Simulation summary

Cu2InGaTe4 (space group I-4), (110) surface, ending in CuInTe2 over Te, from the bulk band edges
functional: HSE06
valence band maximum below the vacuum level: 5.15 eV

Te (space group C2/m), (001) facet, terminated by a half-occupied layer of Te, with Te and Te beneath
functional: r2SCAN+rVV10
work function Φ: 4.69 eV
observed: Te (A8, P3121): work function 4.76 eV (photoelectric)

La4 O22 Si4 V5 (space group C2/m)
functional: r²SCAN
mean atomic volume: 11.8 Å3/atom

pyrochlore Y2Ti2O7, (110) facet, terminated by a half-occupied layer of YTi, with 2 O beneath, from the bulk band edges
functional: r²SCAN
CBM depth below vacuum: 3.02 eV

Br1 N1 U1 (space group P4/nmm)
functional: r2SCAN+rVV10
mean atomic volume: 19.9 Å3/atom
observed: volume 20.61 Å³/atom (diffraction)

Cu1 Mg1 O2 (space group Cmme), (201) facet, O-terminated, with Cu2Mg2O2 beneath, from the bulk band edges
functional: r²SCAN
CBM depth below vacuum: 3.70 eV

Hf1 Sn4 Ti6 (space group R-3m), (10-11) facet, terminated by a half-occupied layer of Hf, with TiSn beneath
functional: r²SCAN
specific surface energy: 1.53 J/m2

Mg6 S5 Se1 (space group C2/m)
functional: r2SCAN with HSE06 band edges
p-type doping limit above the VBM: 0.21 eV
E_C − E_F at the n-type dopability limit: 0.08 eV

cubic Mg2Sn, Sn vacancy defect (VSn)
functional: DD-RSH-CAM
remark: further charges may be stable
transition level ε(2+/+) measured from the VBM: 0.06 eV
transition level ε(2+/+) measured down from the CBM: 0.03 eV
transition level ε(+/0) measured from the VBM: 0.09 eV
transition level ε(+/0) measured down from the CBM: 0.00 eV

laurionite-type Pb(OH)I, Pb vacancy defect (VPb), chemical potentials set by the host's decomposition products
functional: r2SCAN with HSE06 band edges
formation energy (charge +2, Fermi level at VBM): 2.14 eV
formation energy (charge -1, Fermi level at VBM): 3.86 eV
formation energy (charge -2, Fermi level at VBM): 4.69 eV

Ba6 N6 O1 Os2 (space group R-3), (10-11) facet, N-terminated, with Ba and OsN beneath
functional: r²SCAN
local moment on the osmium atoms nearest the surface: 0.20 Bohr magnetons

Cu2 Mg2 P4 Sr3 (space group P-3m1), (0001) facet, Mg-terminated, with P beneath
functional: r²SCAN
calculated forbidden gap width at the crystal surface: 0.50 eV

Cs2 In1 P2 Rb1 (space group Ibam), In vacancy defect (VIn), in the growth limit that most favours this defect
functional: r2SCAN+rVV10 with HSE06 band edges
formation energy (charge +3, Fermi level at VBM): 0.54 eV
formation energy (charge +2, Fermi level at VBM): 0.66 eV
formation energy (charge +1, Fermi level at VBM): 1.21 eV
formation energy (charge -1, Fermi level at VBM): 3.91 eV
formation energy (charge -2, Fermi level at VBM): 4.88 eV
formation energy (charge -3, Fermi level at VBM): 6.30 eV

Bi2ZnZrO6 (space group R3), O vacancy, site 9b at 0.1 0.73 0.28, in the growth that favours it most
functional: r2SCAN with HSE06 band edges
remark: further charges may be stable
defect formation energy at mid-gap: 1.02 eV

Bi1 Cu1 O2 (space group P2_1/m), substitutional Ni on the Cu site (NiCu)
functional: r2SCAN+rVV10 with HSE06 band edges
N_unpaired (q = +1): 2
N_unpaired (q = 0): 1
N_unpaired (q = -1): 0.00

Y2MoO3(SeO3)3 (space group P-1), Mo on Y's site, site 2i at 0.2 0.18 0.17
functional: r2SCAN with HSE06 band edges
no-phonon line energy for electron trapping by the defect in charge state +2: 2.74 eV
d_FC (electron capture, initial charge state +2): 0.70 eV
average phonon energy for electron capture in charge state +2: 77 meV
lower bound to the Huang-Rhys S factor for electron capture at a centre in charge state +2: 9.2
classical activation energy for non-radiative electron capture by a centre of charge +2: 1.48 eV
photoluminescence peak energy for radiative recombination of a conduction-band electron with the defect in charge state +2: 2.04 eV